Calculated properties

When the neutral K vacancy in K3S4W [No. 217] (32 atoms per supercell, pure elements as reference) is calculated with DFT (PBEsol), the formation energy is 0.99 eV. We ran hybrid DFT (HSE06) on a Se dopant on a vanadium site in CaO5V2 [No. 59] (substituted fraction x = 1/8) and found that its calculated gap between filled and empty levels is 2.666 eV, its net spin moment of the cell is 1 μB and its largest spin moment on one atom is 0.797 μB. We ran PET-OMat-S (machine-learned potential) on Li2BeSiSe4 [I-4] and found that its bulk modulus is 40 GPa. When Co11NiRu2Zn2 [No. 139] is calculated with MACE-MPA-0 (machine-learned potential), the bulk modulus is 181 GPa. When the neutral Hf vacancy (7-fold site) in Hf5Sn4 [No. 193] (36-atom host supercell) is calculated with HSE03, the density of states within about 0.4 eV of the Fermi level is 0.508 states/eV per atom. We ran hybrid DFT (HSE06) on the neutral N vacancy in Hf4N4Sc [No. 87] (36-atom host supercell) and found that its density of states within about 0.4 eV of the Fermi level is 0.310 states/eV per atom. We ran GAM on a La dopant on a Ce site in a sheet of CeH2O6P2 (substituted fraction x = 1/4) and found that its substitution energy is 1.22 eV. When MgTa2O6 [P42/mnm] is calculated with DD-RSH-CAM, the calculated widest gap near the Fermi level is 5.612 eV and the calculated gap between filled and empty levels is 5.612 eV. Experiment gives it an optical gap of 4.28 eV (at an unstated temperature, from the absorption edge in transmission, on a single crystal). When a (110) slab of CaCu3La2 [No. 123] (10.0 Å thick layer) is calculated with DFT (PBEsol), the surface energy is 0.78 J/m2. We ran DFT (r2SCAN) on a (11-20) slab of La6NbO12 [No. 148] (10.2 Å thick layer) and found that its density of states within about 0.2 eV of the Fermi level is 0.840 states/eV per atom. When a Ta dopant on a Ti site in Se2Ti [No. 12] (substituted fraction x = 1/12) is calculated with PET-OMat-S (machine-learned potential) (remark: doubtful: it includes the strain energy of another functional's geometry), the substitution energy is 0.85 eV. We ran r2SCAN+SOC on a (110) slab of Bi2Pd [No. 225] (14.3 Å thick layer) and found that its work function is 4.23 eV.